DFT results

Formula  Space group  System  Functional  Volume per atom [A^3/atom]  experiment
ordered Sc₂Se₁.₅Te₁.₅  C2  -  optB86b-vdW  25.8  -
B2AsSb  P-4m2  -  PBE  16.0  -
ordered Ta₀.₅Nb₀.₅C  R3̄m  at p = 3 GPa  PBEsol  10.9  -
ordered Al₀.₇₅In₀.₂₅P  P4̄3m  -  SevenNet-l3i5 (machine-learned potential)  22.1  -
GaSb-I  -  -  PBE  30.0  -
Cu6 Ni1 Pt1  Fm3̄m  -  vdW-DF-cx  11.8  -
C1 Nb1 Si1 Ta1  R3m  -  r2SCAN  14.1  -
CuAu-I ordered In₀.₅Ga₀.₅As  P4̄m2  -  PBEsol  25.4  -
Mg2GeSnO6  Cc  +1% biaxial strain in the (100) plane  r2SCAN  12.9  -
cubic SrTiO3  Pm-3m  -  PBE+U  12.3  volume 11.91 Å³/atom (diffraction)
O2 Sn1  C2/c  -  PBE+D3(BJ)  15.5  O2 Sn1 (P42/mnm): volume 11.97 Å³/atom (diffraction)
calcite-type InBO₃  R3̄c  -  WC  10.5  volume 10.36 Å³/atom (296 K, diffraction)
ordered Ta₀.₅Nb₀.₅Sb  Cc  -  PET-OMat-S+D3(BJ) (machine-learned potential)  20.8  -
Cl4 Cu1 In1  P2/m  at p = 8 GPa  PET-OMAD-S+D3(BJ) (machine-learned potential)  17.9  -
Au1 In1 O2  R3̄m  -  LDA  14.3  -
Au1 Ga1 Se1 Te1  R3m  -  PBEsol  27.1  -
ordered In₀.₇₅Al₀.₂₅Sb  P3m1  -  MACE-MPA-0+D3(BJ) (machine-learned potential)  33.2  -
C7 Ge1 Pb2 Si6  P3m1  under biaxial strain of -3.6% in the (0001) plane  GFN1-xTB (tight binding)  13.5  -
N6 Nb4 Ta1 Zr1  C2/m  at p = 7.5 GPa  r2SCAN  10.7  -
calcite-type AlBO₃  -  -  MACE-MPA-0 (machine-learned potential)  8.2  volume 7.91 Å³/atom (diffraction)
RbNiCl3  P63/mmc  -  r2SCAN  24.9  volume 24.74 Å³/atom (diffraction)
Ca2 O8 Te1 W1  I4̄  under biaxial strain of -3% in the (100) plane  r2SCAN  12.7  -
MgCdTe2  R3m  -3% biaxial strain in the (0001) plane  PET-OMat-S (machine-learned potential)  34.1  -
Al2 B1 N6 Y3  P3m1  -  rSCAN  13.6  -